DFT results

[GGA-PBE] monoclinic SnHf₆SiO₁₆ (C2/m, #12): theoretical band-gap energy = 2.6 eV
[WC] cubic TiH₂, (110)-oriented surface, 4.6 Å thick layer: theoretical band-gap energy = 0.0 eV; vs expt.: bulk TiH2 (Fm-3m): band gap = 0 eV (metallic, no gap)
[HSE03] trigonal ZnCdSeTe (P3m1, #156), (112̄0)-oriented surface, 8.7 Å thick layer: theoretical band-gap energy = 2.1 eV
[HSE06@PBE] CuPt-ordered Ga2PAs (R3m): theoretical band-gap energy = 1.5 eV; vs expt.: Ga2PAs (alloy, F-43m): band gap = 2.0 eV (300 K)
[GGA-PBEsol] half-Heusler ScPdSb (F-43m), (110) surface, 4.4 Å film: theoretical band-gap energy = 0.5 eV; vs expt.: bulk ScPdSb (F-43m): band gap = 0.23 eV
[GGA-PBE] MgSiO₃, thin film exposing the (100) face, roughly 10 angstroms thick, using the ordered phase's crystallographic axes, outermost silicon atoms replaced by tin: theoretical band-gap energy = 2.5 eV
[PW91] orthorhombic ordered Ge₀.₅Si₀.₅O₂ (Cmmm, #65), (100)-oriented surface, 15.3 Å thick layer: theoretical band-gap energy = 2.5 eV
[HSE06@PBE] tetragonal AgLi₃Cl₃Br (I4mm, #107), (100)-oriented surface, 10.3 Å thick layer: theoretical band-gap energy = 4.2 eV
[HSE06@PBE] 4H-SnSe₂, isolated sheet, number of layers: 2: theoretical band-gap energy = 1.2 eV; vs expt.: bulk SnSe2 (CdI2 type, P-3m1): band gap = 0.97 eV (single crystal, 300 K, indirect, forbidden transitions, optical absorption edge)
[GGA-PBEsol] A15 AuZr₃ (Pm3̄n, #223): theoretical band-gap energy = 0.0 eV; vs expt.: band gap = 0 eV (a metal, no gap)
[PBE0] Ge2SiN4 (Pm): theoretical band-gap energy = 5.2 eV
[GGA-PBEsol] tetragonal TaVRu₂ intermetallic (P4/mmm, #123): theoretical band-gap energy = 0.0 eV
[LDA] tetragonal PtCu₂ intermetallic (I4/mmm, #139), (001)-oriented surface, 9.8 Å thick layer: theoretical band-gap energy = 0.0 eV
[LDA] orthorhombic titanium tantalum silicide (TiTaSi₂) (Immm, #71): theoretical band-gap energy = 0.0 eV
[PBEsol+D3(BJ)] orthorhombic silver gold telluride (AgAuTe) (Cmcm, #63), (100)-oriented surface, 4.4 Å thick layer: theoretical band-gap energy = 2.1 eV
[PW91] 4H-Cu, (0001)-oriented surface, 14.5 Å thick layer: theoretical band-gap energy = 0.0 eV; vs expt.: bulk Cu (Fm-3m): band gap = 0 eV (a metal, no gap)